Rb2Mg3Mo6O16 [P-3m1] was studied in r²SCAN, where its cell volume per atom equals 12.6 Å³/atom.
YNi3P3 [I4/mmm] was studied in r²SCAN, where its cell volume per atom equals 14.5 Å³/atom.
Within r²SCAN+U+rVV10, CuNb3O8 [P21/m] is found to have a cell volume per atom of 15.0 Å³/atom. Measurements on CuNb3O8 (P21/c) find a volume of 11.67 Å³/atom (diffraction).
Within r²SCAN, Sc5Ti4N7 [C2/m] is found to have a cell volume per atom of 12.0 Å³/atom.
In$_{2}$CsTe$_{4}$ [P$\bar{1}$] was studied in r²SCAN+rVV10, where its cell volume per atom equals 40.9 Å³/atom.
Within r²SCAN+rVV10, Sr$_{2}$N (strontium subnitride) [P6$_{3}$mc] is found to have a cell volume per atom of 29.3 Å³/atom.
Within r²SCAN, FeMo$_{20}$Si$_{42}$ [Immm] is found to have a cell volume per atom of 13.3 Å³/atom.
Within HSE06, famatinite Cu3SbS4 [I-42m] is found to have a cell volume per atom of 19.7 Å³/atom. In experiments on it, the volume is 19.49 Å³/atom (diffraction).